Simulation summary

Task: estimate the DFT-PBEsol result for tetragonal BiMnO4 (I41/amd, #141) (spins up-down-up-down).
Answer: mean distance to the nearest neighbour 1.815 Å

Task: estimate the DFT-r2SCAN result for trigonal Ag7Ga2 (P-3m1, #164) (-1% uniaxial strain along [0001]).
Answer: calculated band gap 0.00 eV

Q: What does rev-vdW-DF2 give for Sr2FeMoO6 (P4/mmm) (remark: doubtful: it includes the strain energy of another functional's geometry)?
A: The energy of formation is -2.50 eV/atom.

Q: What does mTASK give for monoclinic ordered Fr2MgTe0.5Se1.5 (Cm, #8)?
A: The hole mass (harmonic mean over directions) is 1.682 m_e.

In the lab, S (P21/c) at ambient pressure shows a volume of 24.41 Å³/atom (diffraction).
Q: What does PET-OMat-S+D3(BJ) (machine-learned potential) give for S (P21/c) (at 8 GPa)?
A: The volume is 17.9 Å³/atom.

Task: estimate the DFT-PBEsol result for rhombohedral SnU (R-3m, #166) (+2.4% uniaxial strain along [0001]) (remark: without LO-TO splitting).
Answer: top optical phonon 137 cm-1

Q: What does DFT-HSE06 give for trigonal Bi2P2ScTi3 (P-3m1, #164) (P3m1 order with 2% unlike pairs) (remark: doubtful: it includes the strain energy of another functional's geometry)?
A: The energy of formation is -0.94 eV/atom.

Task: estimate the r²SCAN+D3(BJ) result for monoclinic ordered ZrI2Br0.5Cl0.5 (Pm, #6) (at 3 GPa).
Answer: lattice constant a 6.759 Å, lattice constant b 6.291 Å, lattice constant c 6.720 Å, density 5.331 g/cm³, mean distance to the nearest neighbour 2.726 Å and shortest distance from I to its first shell of neighbours 2.855 Å

Q: What does WC give for tetragonal HgPbTe2 (P4/mmm, #123) (remark: doubtful: it includes the strain energy of another functional's geometry)?
A: The energy of formation is 0.00 eV/atom.

Q: What does GW (G₀W₀@HSE06) give for orthorhombic Ba3O9Ti2Zr (Cmmm, #65) (at 6 GPa)?
A: The calculated smallest direct gap is 4.061 eV.

Q: What does DFT-PBEsol give for monoclinic In3LaSe6Y2 (C2/m, #12) (C2/m order with 56% unlike pairs)?
A: The energy relative to the C2/m order with 67% unlike pairs is 0.029 meV/atom.

Task: estimate the PBE0 result for BaAu2SiS3Se (P1) (P1 order with 40% unlike pairs).
Answer: calculated band gap 2.42 eV

Q: What does HSEsol give for alpha-O4TeV (P21/c, #14)?
A: The calculated band gap is 2.40 eV.

Task: estimate the LAK result for cubic AlCu4 (P213, #198) (+3% biaxial strain in the (001) plane).
Answer: density of states within about 0.4 eV of the Fermi level 0.261 states/eV per atom

Q: What does BEEF-vdW give for RuAlO4 (P21/c)?
A: The density of states within about 0.4 eV of the Fermi level is 0.567 states/eV per atom, the spin polarisation near the Fermi level is -21.28 % and the largest spin moment on one atom is 0.590 μB.

Task: estimate the DFT-PBEsol result for monoclinic Ge2NiPtSi2Zr4 (Cm, #8).
Answer: volume 16.6 Å³/atom